Within r2SCAN, Ni4BiAs3 (space group No. 63) is found to have a ΔHf of -0.18 eV/atom. Within r2SCAN, MgThN2 (space group No. 166) is found to have a ΔHf of -1.32 eV/atom. AuGeSe3 (space group No. 14) was studied in r2SCAN+rVV10, where its ΔHf equals -0.16 eV/atom. Within r2SCAN+rVV10, SnOS (space group No. 14) is found to have a ΔHf of -1.10 eV/atom. Mn2AlSn3Si3 (space group No. 107) was studied in r2SCAN, where its ΔHf equals -0.04 eV/atom. Measurements on ZrSiO4 (I41/amd) find a formation enthalpy of -2033.4 kJ/mol (zircon). Within r2SCAN, ZrSiO4 (space group No. 141) is found to have a ΔHf of -3.43 eV/atom. Within r2SCAN+U, La2NiInO6 (space group No. 31) is found to have a ΔHf of -2.65 eV/atom. RuPoBr6 (space group C2) was studied in r2SCAN+rVV10, where its ΔHf equals -0.42 eV/atom. YMo2N3 (space group I-4m2) was studied in r2SCAN, where its ΔHf equals -0.82 eV/atom. NaMo2O4 (space group No. 15) was studied in r2SCAN+U, where its ΔHf equals -1.97 eV/atom. Within r2SCAN, TiCu3Au2 (space group No. 63) is found to have a ΔHf of -0.14 eV/atom. Ga4VO8 (space group C2/m) was studied in HSE06, where its ΔHf equals -2.11 eV/atom. Within r2SCAN+U+rVV10, FeSn(SeO3)2 (space group No. 4) is found to have a ΔHf of -1.10 eV/atom. Within r2SCAN, BaY2TiO6 (space group No. 7) is found to have a ΔHf of -3.54 eV/atom. Within r2SCAN, Sr2Ni15Cu2 (space group No. 166) is found to have a ΔHf of 0.03 eV/atom. KAuTe (space group No. 194) was studied in optB86b-vdW, where its ΔHf equals -0.66 eV/atom. Within r2SCAN+U, Ge2O3 (space group No. 14) is found to have a ΔHf of -1.68 eV/atom. Within r2SCAN+rVV10, NiHfTe4 (space group No. 194) is found to have a ΔHf of -0.52 eV/atom. Within HSE06, AgNOF4 (space group No. 14) is found to have a ΔHf of -0.79 eV/atom. Within r2SCAN+rVV10, Ag2Mg2O3 (space group No. 141) is found to have a ΔHf of -1.53 eV/atom. Within r2SCAN, Li5NbO4 (space group No. 2) is found to have a ΔHf of -2.17 eV/atom. perovskite LaTiO3 (space group No. 62) was studied in r2SCAN+U, where its ΔHf equals -3.58 eV/atom. Within r2SCAN, CoBe3O (space group P-4m2) (no spin) is found to have a ΔHf of -1.00 eV/atom. MnCrRuO6 (space group No. 102) was studied in r2SCAN+U, where its ΔHf equals -1.75 eV/atom. KCr3MnH12 (space group No. 1) was studied in r2SCAN, where its ΔHf equals -0.06 eV/atom. ZnWSiN4 (space group P21) was studied in r2SCAN, where its ΔHf equals -0.54 eV/atom. RhPtZn2 (space group No. 123) was studied in r2SCAN, where its ΔHf equals -0.56 eV/atom. Within r2SCAN+U, Co2Fe6VO8(PO4)3 (space group No. 1) is found to have a ΔHf of -2.01 eV/atom. Within r2SCAN, MgInAlSiS6 (space group No. 144) is found to have a ΔHf of -1.05 eV/atom. Sc3MgPtP5 (space group P3m1) was studied in r2SCAN+rVV10, where its ΔHf equals -1.25 eV/atom. GaBS3 (space group No. 167) was studied in r2SCAN, where its ΔHf equals -0.46 eV/atom. Experimentally, NiPt (P4/mmm) has a formation enthalpy of -19 kJ/mol (298 K, calorimetry). NiPt (space group Pmma) (no spin) was studied in r2SCAN, where its ΔHf equals -0.03 eV/atom.